Computed values

- WC [P63mc]: DFT (PBE) near-Fermi-level density of states (DOS, window half-width ≈ 0.2 eV) 0.247 states/eV per atom, average band velocity magnitude at E_F 3.347 10⁵ m/s, arithmetic mean of the Voigt and Reuss shear moduli 64.42 GPa, aggregate Young's modulus Y (VRH) 178.8 GPa, elastic constant C11 335.9 GPa, elastic constant C12 180.8 GPa; vs experiment: WC (P-6m2): shear modulus = 304 GPa (polycrystal, ultrasonic velocities to 14 GPa), Young's modulus = 710 GPa
- AuIn4 [Ccce], -2% biaxial strain in the (010) plane: SCAN near-Fermi-level density of states (DOS, window half-width ≈ 0.2 eV) 0.387 states/eV per atom